DFT results

K2ZrO3 (Pnma) was studied in r2SCAN meta-GGA, where its cell volume per atom equals 18 A^3/atom. In the lab, K2ZrO3 (Pnma) shows a volume of 18.20 Å³/atom (diffraction).